When YGa$_2$ (P6/mmm, hexagonal) is calculated with B3LYP, the formation energy is -0.7 eV/atom. In experiments on YGa2 (P6/mmm), the formation enthalpy is -204 kJ/mol (give or take 0.024, by direct synthesis calorimetry).
We ran r²SCAN on Y$_3$Ga$_5$O$_{12}$ garnet and found that its calculated band gap is 4.3 eV. Measurements on it find a band gap of 6.6 eV (garnet, 298 K).
We ran r2SCAN+D3 on Pd(IO3)2 (Pbca) and found that its volume is 15 Å³/atom. In experiments on it, the volume is 14.76 Å³/atom (293 K, diffraction).
When chalcopyrite LiInTe$_2$ is calculated with vdW-DF2, the lattice constant a is 6.630 Å and the lattice constant c is 13.180 Å. Experimentally, it has a = 6.418, c = 12.498 Å (chalcopyrite).
When Nb$_2$AlC MAX phase is calculated with B3LYP (remark: the same as without the splitting, since it is a metal in B3LYP), the highest phonon at Γ with LO-TO splitting is 626 cm⁻¹.
We ran HSEsol on NiCO3 (R-3c) and found that its spin moment of Ni is 1.72 μB. As measured, it has an ordered moment of 1.9 μB (for Ni, at 4.5 K, by neutron diffraction, on a powder).
We ran vdW-DF-cx on BeBr$_2$ (Ibam, orthorhombic) and found that its volume is 27 Å³/atom. In the lab, BeBr2 (Ibam) shows a volume of 26.77 Å³/atom (diffraction).
We ran HSE06+D3 on YAl2 (Fd-3m) and found that its lattice constant a is 7.732 Å. In the lab, YAl2 (Fd-3m) shows a = 7.863 Å (powder XRD).
When KTaO$_3$ (Pm-3m, cubic) is calculated with BEEF-vdW, the elastic constant C33 is 400 GPa, the elastic constant C44 is 100 GPa and the elastic constant C66 is 100 GPa. In the lab, KTaO3 (Pm-3m) shows a C44 of 109 GPa (at room temperature).
When zinc-blende InSb (F-43m) is calculated with rev-vdW-DF2, the lattice constant a is 6.586 Å. When it is measured, a = 6.479 Å (zincblende).
When tetragonal WSi$_2$ (I4/mmm, tetragonal) is calculated with vdW-DF-cx, the volume is 13 Å³/atom. As measured, WSi2 (I4/mmm) has a volume of 13.48 Å³/atom (diffraction).
We ran revPBE+D3 on Cu3Au-type PtCu$_3$ and found that its formation energy is -0.1 eV/atom. In the lab, PtCu3 (Pm-3m) shows a formation enthalpy of -43.19 kJ/mol (powder, direct synthesis calorimetry).
When Rb(H$_2$SeO$_3$)(HSeO$_3$) (P2$_1$2$_1$2$_1$, orthorhombic) (with r2SCAN cell and atomic positions) is calculated with G0W0 from r2SCAN, the calculated least direct gap is 7.24 eV. When Rb(H2SeO3)(HSeO3) (P212121) is measured, the optical gap is 4.84 eV (single crystal, 293 K, optical absorption edge).
When rock-salt NaCl is calculated with rev-vdW-DF2, the volume is 22 Å³/atom. Experimentally, it has a volume of 21.99 Å³/atom (293 K, diffraction).
When Cs$_2$AgBiBr$_6$ (Fm-3m, cubic) is calculated with r2SCANh, the isotropic shear modulus is 9.62 GPa, the isotropic Young's modulus is 25.6 GPa, the isotropic Poisson's ratio is 0.328, the elastic constant C11 is 41.6 GPa, the elastic constant C12 is 16.3 GPa and the elastic constant C13 is 16.3 GPa. Experimentally, it has a Young's modulus of 22.6 GPa, a C11 of 40.2 GPa (single crystal, 293 K, Brillouin light scattering) and a C12 of 17.6 GPa (by inelastic x-ray scattering, on a single crystal).
When rock-salt NiO is calculated with RPBE, the static dielectric constant is 27. When it is measured, the static permittivity is 11.9 (single crystal, 298 K, dielectric measurement).
We ran revPBE on alpha-CuN$_3$ and found that its electronic permittivity is 2.42.
When Ag2WO4 (Pnn2) is calculated with revPBE+D3, the formation energy is -1.1 eV/atom. Experimentally, Ag2WO4 (phase not stated) has a formation enthalpy of -221.2 kcal/mol (298 K).
When empressite (AgTe) is calculated with r²SCAN, the formation energy is -0.1 eV/atom.
When CaZn$_2$P$_2$ (P-3m1, trigonal) is calculated with LDA, the formation energy is -0.7 eV/atom.
We ran an optimally tuned hybrid with spin-orbit coupling on Zn2MoO4(TeO3) (P21) (on the r2SCAN structure) and found that its calculated least direct gap is 5.61 eV.
When rock-salt KF is calculated with BEEF-vdW, the TO phonon at Γ is 160 cm⁻¹. In experiments on it, the zone-centre TO phonon is 190 cm⁻¹ (cubic).
When filled skutterudite CeOs$_4$P$_{12}$ is calculated with HSEsol, the calculated band gap is 0.1 eV. Experimentally, it has an optical gap of 0.3 eV (filled skutterudite, optical).
When iseite (Mn$_2$Mo$_3$O$_8$) is calculated with HSE06+D3 (remark: D3 may have made this false), the lattice constant a is 5.726 Å and the lattice constant c is 10.214 Å. Experiment gives Mn2Mo3O8 (P63mc) a = 5.798, c = 10.271 Å (single crystal, 300 K, single-crystal X-ray diffraction).